Calculated properties

When Nb3Mo5 (P4mm) is calculated with PBEsol (remark: without LO-TO splitting), the ω_max(Γ) is 267 cm^-1.

When ordered In₀.₂₅Al₀.₇₅Sb (P3m1, #156) (+2% biaxial strain in the (11-20) plane) is calculated with PBE0 (remark: without LO-TO splitting), the ω_max(Γ) is 318 cm^-1.

When Br₂ClSi (C2/m, #12) (at 2 GPa) is calculated with HSE06+D3 (remark: without LO-TO splitting), the ω_max(Γ) is 608 cm^-1.

When Al₂InNP₂ (I4̄m2, #119) is calculated with PET-OMAD-S (machine-learned potential) (remark: without LO-TO splitting), the ω_max(Γ) is 483 cm^-1.

We ran HSE06+D3 on AsAt₃ (R3̄, #148) (at 3 GPa) (remark: without LO-TO splitting) and found that its ω_max(Γ) is 195 cm^-1.

When Ba3AlO (Pm-3m) is calculated with LDA (remark: without LO-TO splitting), the ω_max(Γ) is 177 cm^-1.

We ran PET-OMat-S (machine-learned potential) on Ni₂Sc₃Zn (P4/mmm, #123) (+1.2% biaxial strain in the (100) plane) (remark: without LO-TO splitting) and found that its ω_max(Γ) is 249 cm^-1.

When I₆LaNa₂Tl (R3, #146) (at 3 GPa) is calculated with r2SCAN+D4 (remark: without LO-TO splitting), the ω_max(Γ) is 190 cm^-1.

When AlSbO4 (P3121) is calculated with r2SCAN+D4 (remark: without LO-TO splitting), the ω_max(Γ) is 950 cm^-1.

When Bi₃Fe₂Pd₂SbZr₄ (C2, #5) (on the lattice of Zr4Fe2Ni2Bi3Sb) is calculated with PET-OMat-S (machine-learned potential) (remark: without LO-TO splitting), the ω_max(Γ) is 256 cm^-1.

When CHf₆NO (P312, #149) (-4.5% uniaxial strain along [1-100]) is calculated with PBEsol (remark: without LO-TO splitting), the ω_max(Γ) is 633 cm^-1.

We ran PET-OMat-S (machine-learned potential) on Cd₃SSe₃Sn (R3m, #160) (remark: without LO-TO splitting) and found that its ω_max(Γ) is 198 cm^-1.

We ran rVV10 on orthorhombic S₃Sb₂ (+4.5% biaxial strain in the (001) plane) (remark: without LO-TO splitting) and found that its ω_max(Γ) is 305 cm^-1.

We ran PBEsol on Al₅MoTi₂ (Pmm2, #25) (remark: without LO-TO splitting) and found that its ω_max(Γ) is 369 cm^-1.

We ran PET-MAD-S 1.6 (machine-learned potential) on CdZn2Te3 (Cmc21) (remark: without LO-TO splitting) and found that its ω_max(Γ) is 189 cm^-1.

We ran MACE-MPA-0 (machine-learned potential) on Sr4Au4As3P (Imm2) (-1.5% biaxial strain in the (001) plane, other dimensions held) (remark: without LO-TO splitting) and found that its ω_max(Γ) is 272 cm^-1.

We ran PBEsol on Bi₂SiZn (I4̄2d, #122) (remark: without LO-TO splitting) and found that its ω_max(Γ) is 301 cm^-1.

When Ca₆OSi₂ (Fm3̄m, #225) is calculated with r2SCAN (remark: without LO-TO splitting), the ω_max(Γ) is 372 cm^-1.

When ordered Cd₀.₂₅Zn₀.₇₅Se₀.₅Te₀.₅ (Pm, #6) is calculated with PET-OMat-S (machine-learned potential) (remark: without LO-TO splitting), the ω_max(Γ) is 197 cm^-1.

We ran PBEsol on O₇Sc₂Si₂ (P2₁/c, #14) (remark: without LO-TO splitting) and found that its ω_max(Γ) is 1179 cm^-1.

We ran PET-MAD-S 1.6 (machine-learned potential) on ordered FrBa₀.₅Sr₀.₅F₃ (Fm3̄m, #225) (-1% biaxial strain in the (111) plane) (remark: without LO-TO splitting) and found that its ω_max(Γ) is 420 cm^-1.

We ran PBEsol on Sr2CoAuN (P4/mmm) (remark: without LO-TO splitting) and found that its ω_max(Γ) is 811 cm^-1.

We ran HSE06 on AlCuS₄Sn (I4̄, #82) (on the lattice of CuAlSnSe4) (remark: without LO-TO splitting) and found that its ω_max(Γ) is 383 cm^-1.

When Au3Cu5 (Cmmm) (at 9 GPa) is calculated with PBEsol (remark: without LO-TO splitting), the ω_max(Γ) is 241 cm^-1.

When D019 Fe₃Ga (P6₃/mmc, #194) (-1.6% biaxial strain in the (10-10) plane) is calculated with r2SCAN (remark: without LO-TO splitting), the ω_max(Γ) is 318 cm^-1.

We ran r2SCAN on ordered PbS₀.₂Se₀.₆Te₀.₂ (R3m, #160) (remark: without LO-TO splitting) and found that its ω_max(Γ) is 202 cm^-1.

When Sc2HfC2 (Immm) is calculated with HSE06 (remark: without LO-TO splitting), the ω_max(Γ) is 646 cm^-1.

We ran r2SCAN on zinc-blende AlAs (F-43m) (+0.75% biaxial strain in the (001) plane) (remark: without LO-TO splitting) and found that its ω_max(Γ) is 356 cm^-1. In experiments on unstrained AlAs (zinc blende, F-43m), the highest zone-centre phonon is 363 cm⁻¹ (Raman).

We ran HSE06 on CoGeMn₂ (F4̄3m, #216) (-1% biaxial strain in the (001) plane) (remark: doubtful: the run may have ended in a false, metastable or unconverged electronic or spin state; without LO-TO splitting) and found that its ω_max(Γ) is 273 cm^-1.

When Au₅Nb (Cmmm, #65) is calculated with HSE06 (remark: without LO-TO splitting), the ω_max(Γ) is 168 cm^-1.

We ran SevenNet-0 (machine-learned potential) on delafossite AlCuO₂ (R3̄m, #166) (remark: without LO-TO splitting) and found that its ω_max(Γ) is 686 cm^-1. In experiments on it, the highest zone-centre phonon is 767 cm⁻¹ (delafossite, powder, Raman spectroscopy).

We ran r2SCAN+rVV10 on S₂Se₃Sn₃W (P3m1, #156) (remark: without LO-TO splitting) and found that its ω_max(Γ) is 364 cm^-1.